First-principles data

CdMgZn$_{2}$Se$_{2}$Te$_{2}$ (space group #35) by SevenNet-0+D3(BJ) (machine-learned potential) => volume 27.7 Å³/atom
spinel ZnIn2O4 (space group Fd-3m) by vdW-DF-cx => volume 13.0 Å³/atom
HfTiN (space group #65), +3.6% strain applied along the [001] axis by PET-OMat-S (machine-learned potential) => volume 14.2 Å³/atom
Ni$_{2}$AuSn (space group #63) by PBEsol => volume 14.2 Å³/atom
Ni$_{3}$Sn$_{3}$In (space group #8) by PBE => volume 18.4 Å³/atom
PdPtNi6 (space group P4/mmm) by PET-OMat-S (machine-learned potential) => volume 12.1 Å³/atom
Mo$_{3}$Mn$_{3}$Pt$_{2}$ (space group #187), +1.6% strain applied along the [1$\bar{1}$00] axis by PET-MAD-S 1.6 (machine-learned potential) => volume 13.9 Å³/atom
rhombohedral barium titanate by PBEsol => volume 12.9 Å³/atom; vs experimental value: volume 12.83 Å³/atom (diffraction)
Ta$_{2}$Mo$_{3}$Co$_{3}$ (space group #38), P = 9 GPa by PET-OMAD-S (machine-learned potential) => volume 13.5 Å³/atom
Ge$_{9}$Si$_{7}$ (space group #6) by PET-MAD-S 1.6 (machine-learned potential) => volume 21.6 Å³/atom
Cd$_{5}$SeTe$_{4}$ (space group #139), P = 2 GPa by r2SCAN => volume 26.3 Å³/atom
chalcopyrite beryllium silicon nitride, +2.4% strain applied along the [001] axis by PBEsol => volume 8.4 Å³/atom; vs experimental value: unstrained BeSiN2 (Pna21): volume 8.36 Å³/atom (diffraction)
CoZnTe$_{2}$ (space group #115), under biaxial strain of -1.5% in the (001) plane by PBEsol => volume 25.2 Å³/atom
SnCu$_{3}$O$_{4}$ (space group #10), P = 1.5 GPa by PBEsol => volume 12.1 Å³/atom
YSeH (space group P-6m2) by PBEsol => volume 15.9 Å³/atom
Sn$_{2}$PtSe$_{6}$ (space group #164), P = 6 GPa by rev-vdW-DF2 => volume 22.1 Å³/atom
zirconia (space group #29), -0.8% strain applied along the [001] axis by MACE-MPA-0 (machine-learned potential) => volume 11.8 Å³/atom; vs experimental value: unstrained ZrO2 (Pca21): volume 11.28 Å³/atom (diffraction)
MoPAs (space group #36), +1.2% strain applied along the [100] axis by PBE => volume 16.1 Å³/atom
germanium (space group #206), under biaxial strain of -2% in the (111) plane by PBEsol => volume 20.4 Å³/atom; vs experimental value: unstrained Ge (Fd-3m): volume 22.64 Å³/atom (298 K, diffraction)
GeSi$_{2}$N$_{4}$ (space group #6) by PET-OMat-S (machine-learned potential) => volume 11.3 Å³/atom
Fe2WMoO8 (space group P2), -1.6% biaxial strain in the (010) plane by PET-OMat-S (machine-learned potential) => volume 11.5 Å³/atom
ScLaBiFeO$_{6}$ (space group #146), -0.75% strain applied along the [0001] axis by r2SCAN (remark: not the ground state) => volume 12.9 Å³/atom
Cu$_{2}$AsCl (space group #156) by MACE-MPA-0 (machine-learned potential) => volume 17.7 Å³/atom
AgAl (space group Pm), -1.5% biaxial strain in the (001) plane by EAM (force field) => volume 16.6 Å³/atom; vs experimental value: unstrained AgAl (R-3m): volume 17.18 Å³/atom (diffraction)
SnGe$_{2}$Sb$_{2}$Se$_{6}$ (space group #160) by optB88-vdW => volume 27.6 Å³/atom
perovskite calcium titanate (space group #62), under biaxial strain of +1% in the (001) plane by SevenNet-l3i5 (machine-learned potential) => volume 11.6 Å³/atom; vs experimental value: unstrained CaTiO3 (Pnma): volume 11.17 Å³/atom (298 K, diffraction)
BaMoS4 (space group I41/a), -2% uniaxial strain along [001] by PET-MAD-S 1.6+D3(BJ) (machine-learned potential) => volume 27.6 Å³/atom
indium monotelluride (space group #160), P = 1.5 GPa by PET-MAD-S 1.6+D3(BJ) (machine-learned potential) => volume 33.5 Å³/atom; vs experimental value: InTe (Fm-3m) at ambient pressure: volume 29.22 Å³/atom (diffraction)
Ga4As3P (space group Cm), -3% biaxial strain in the (001) plane by GFN1-xTB (tight binding) => volume 22.7 Å³/atom
chromium phosphide (space group #187) by PBEsol => volume 11.9 Å³/atom; vs experimental value: CrP (Pnma): volume 12.47 Å³/atom (diffraction)
Ga$_{4}$Al$_{2}$N$_{3}$P$_{3}$ (space group #156), under biaxial strain of +1% in the (0001) plane by PBEsol => volume 15.4 Å³/atom
FeB-type TiSi (space group Pnma), +0.75% uniaxial strain along [001] by AM05 => volume 14.6 Å³/atom